Calculated properties

Vanadium at the Hf position in Hf₂ZrTiSe₈ (P2/m, no. 10) (1 in 6) was studied in MACE-MPA-0+D3(BJ) (machine-learned potential), where its ΔE_sub equals 2.3 eV.
The (010) surface of YGe2NbO6 (Amm2) (6.2 Å film) was studied in SOGGA, where its calculated direct band gap equals 2.884 eV.
the Cs₂RbMnO₄(100) surface (Imm2, no. 44) (15.7 Å film) was studied in GAM, where its ionization energy equals 2.7 eV.
Ag₄In₂B₂PSe₇ (P1, no. 1) (close pair) was studied in PBEsol+D3(BJ) (remark: doubtful: it includes the strain energy of another functional's geometry), where its E_int of the pair (< 0 for attraction) equals 0.031 eV.
A neutral U vacancy in U₃As₄ (I4̄3d, no. 220) (28-atom cell, As-rich) was studied in mBEEF (remark: doubtful: it includes the strain energy of another functional's geometry), where its E_f equals 1.1 eV.
Within r²SCAN+SOC, Pd3CuIn2 (P4/mmm) (remark: doubtful: it includes the strain energy of another functional's geometry) is found to have a formation energy per atom of -0.4 eV atom⁻¹.
the rutile vanadium(IV) oxide(101) surface (P4₂/mnm, no. 136) (4.8 Å film) was studied in HSEsol, where its maximum local spin moment equals 0.875 Bohr magnetons.
LaMnSbO₆ (P312, no. 149) was studied in DFT (PBEsol), where its volume equals 13 Å3/atom.
Within HSE06 hybrid DFT, P substituting for As (site 2 of 2) in In4Ga4As3Sb5 (P1) (1 in 6) is found to have a ΔE_sub of 0.1 eV.
Within DFT (PBEsol), a (001) slab of nickel diantimonide (NiSb₂) (Pa3̄, no. 205) (9.3 Å film) is found to have a DOS near E_F (about ±0.2 eV) of 0.463 states/eV per atom.
the Hf₂VC₃(101̄0) surface (P3̄m1, no. 164) (10.9 Å film) was studied in v2-sregTM, where its work function equals 3.4 eV.
Re substituting for Mg in NiAs-type MgTe (P63/mmc) (1 in 18) was studied in HSE06+SOC (remark: doubtful), where its calculated maximum gap around the Fermi energy equals 1.178 eV. Experiment gives undoped MgTe (phase not stated) a band gap of 3.49 eV.
Within r2SCAN meta-GGA, a neutral Cr-on-Sc antisite in Sc₂Cr₂CSi₂ (C2/m, no. 12) (28-atom cell) (remark: doubtful) is found to have a DOS near E_F (about ±0.4 eV) of 0.461 states/eV per atom, a spin polarisation of the electronic states near the Fermi level of 11.17 %, a total magnetization of the cell of 3.275 Bohr magnetons and a maximum local spin moment of 3.040 Bohr magnetons.
Neutral He in an interstitial position in RuTlTeO₆ (P312, no. 149) (27-atom cell) was studied in DFT (PBEsol), where its largest atomic shift in the host crystal equals 0.074 Å.
Within HSE06+D3(BJ), Ge at the Bi position (site 1 of 3) in Bi₃InSe₆ (Cm, no. 8) (1 in 9) (remark: doubtful) is found to have a calculated maximum gap around the Fermi energy of 0.486 eV, a total magnetization of the cell of 0.500 Bohr magnetons and a maximum local spin moment of 0.097 Bohr magnetons. As measured, Bi1.5In0.5Se3 (alloy, R-3m) has a band gap of 0.6 eV (film, optical).
Within HSE06 hybrid DFT, Fe at the Ga position (site 4 of 6) in Ga₆N₃As₂Sb (Cm, no. 8) (1 in 18) is found to have a DOS near E_F (about ±0.4 eV) of 0.041 states/eV per atom, a spin polarisation of the electronic states near the Fermi level of -11.96 %, a total magnetization of the cell of 3.822 Bohr magnetons and a maximum local spin moment of 3.312 Bohr magnetons.
Within PET-OMat-S (machine-learned potential), the Mo₃MnAl₂C₂(112̄0) surface (P3m1, no. 156) (5.9 Å film) is found to have a surface energy γ of 2.4 J/m^2.
S at the Te position (site 5 of 7) in HfZr₃SeTe₇ (Pm, no. 6) (1 in 14) was studied in optB88-vdW, where its DOS near E_F (about ±0.4 eV) equals 0.252 states/eV per atom.
Within DFT (PBEsol), AuInTe2 (I-42m) is found to have a volume of 33 Å3/atom.
Ti₂TaNb₃ (P1̄, no. 2) was studied in SOGGA, where its DOS near E_F (about ±0.4 eV) equals 1.485 states/eV per atom.
A neutral O vacancy (site 2 of 2) in Ti₂VO₆ (P4₂/mnm, no. 136) (36-atom cell) was studied in DFT (PBEsol), where its mean radial displacement of the defect's first coordination shell (positive outward) equals 0.320 Å and its largest atomic shift in the host crystal equals 0.370 Å.
Within DFT (PBEsol), a neutral Cs vacancy (next to 2 Br and 4 Cl) in Cs₄Cl₃Br (I4/mmm, no. 139) (32-atom cell, from the pure elements) is found to have an E_f of 5.0 eV.
the WC-type hafnium monosulfide(112̄0) surface (P6̄m2, no. 187) (6.7 Å film) was studied in MACE-MPA-0 (machine-learned potential), where its surface energy γ equals 1.2 J/m^2.
Within DFT (PBEsol), a neutral Au interstitial in AuCu2GaTe4 (I-42m) (32-atom cell, from the pure elements) is found to have an E_f of 0.3 eV.
Within DFT (PBEsol), BaPtIn₂ (P2₁/m, no. 11) is found to have a unit-cell edge length a of 4.527 Å, a unit-cell edge length b of 8.011 Å, a c-axis lattice parameter of 6.109 Å, a D_calc of 9.062 g/cm^3, a mean NN distance of 2.879 Å and an average distance d_avg from Ba to the 13 nearest atoms of 3.539 Å.
Mg substituting for Ag (site 2 of 3) in Ag5Cu4 (C2/m) (1 in 20) was studied in DFT (PBEsol), where its ΔE_sub equals -0.6 eV.
the NbPt₄Pd₂(100) surface (C2/m, no. 12) (8.7 Å film) was studied in r2SCAN meta-GGA, where its mean NN distance equals 2.698 Å, its z_max − z_min of the slab's atomic positions equals 7.897 Å and its min. internuclear distance equals 2.665 Å.
Within r2SCAN meta-GGA, Mg at the Zr position (next to 12 Zn and 4 Zr) in ScZr₃Zn₈ (P3m1, no. 156) (1 in 9) is found to have a ΔE_sub of 0.5 eV.
Within HISS, the Mg₂CdZn₂Se₅(112̄0) surface (R3m, no. 160) (4.1 Å film) is found to have an EA of 3.1 eV.
Within DFT (PBEsol), NbCo₃Al₂ (P4/mmm, no. 123) is found to have a formation energy per atom of -0.5 eV atom⁻¹.
Within MS-PBEl, VNi₂Si₃ (P4̄m2, no. 115) (remark: doubtful: it includes the strain energy of another functional's geometry) is found to have a formation energy per atom of -0.3 eV atom⁻¹.
the Hf₂AsP(112̄0) surface (R3m, no. 160) (9.1 Å film) was studied in mBEEF, where its DOS near E_F (about ±0.2 eV) equals 0.413 states/eV per atom.